How well do first-principles methods describe YbMn2O5 (Pbam)?

Volume. Experiment gives 10.71 Å³/atom (diffraction). Calculations give 10.72 Å³/atom with r2SCAN+U.

Density. Measurements give 6.94 g/cm³ (X-ray). Calculations give 7.03 g/cm³ with r2SCAN+U.